First-principles data

When Zn substituting for In in Pd2InO4 [C2/c] (1 in 4) is calculated with PBEsol+DMFT, the largest lasting moment of a d shell in the paramagnet is 0.082 μB and the largest instantaneous moment of a d shell is 1.065 μB.
We ran HSE06 on TaPt5 [C2/m] (remark: doubtful: it includes the strain energy of another functional's geometry) and found that its energy of formation is -0.66 eV per atom.
When a neutral vacant Ge site (Va_Ge) in NbWGeSi3 [P4mm] (24-atom simulation cell, with respect to the elemental phases) is calculated with r2SCAN+rVV10 (remark: doubtful: it includes the strain energy of another functional's geometry), the defect formation energy is 2.73 eV.
Measurements on CoSb2O6 (P-31m) find a = 5.132, c = 4.552 Å (powder XRD). We ran r2SCAN on CoSb2O6 [P-31m] (remark: not the ground state) and found that its lattice constant a is 5.189 Å and its lattice constant c is 4.454 Å.
We ran PET-OMat-S (machine-learned potential) on Nb3CrAl2C2 [P3m1] and found that its lowest optical phonon at the zone centre (negative if imaginary) is 83.25 cm⁻¹.
We ran SCAN on β-PbO2 (001) [P4_2/mnm] (6.8 Å slab) and found that its ionization potential is 7.09 eV.
As measured, La2S3 (phase not stated) has a band gap of 2.8 eV. We ran B3LYP on La2S3 [R-3c] and found that its theoretical band gap is 4.07 eV.
When Nb2MoGe6 [C222] is calculated with OFR2, the density of states within about 0.2 eV of the Fermi level is 0.333 states/eV per atom.